Task: estimate the MACE-MPA-0 (machine-learned potential) result for lithium niobite (LiNbO₂) (-1% isotropic strain within the (0001) plane).
Answer: cell volume per atom 10.0 Å³ per atom
In experiments on unstrained LiNbO2 (P63/mmc), the volume is 9.66 Å³/atom (diffraction).

Task: estimate the HSE06@PBE result for tetragonal Al₅P₄As (space group I4̄).
Answer: calculated minimum direct band gap 2.667 eV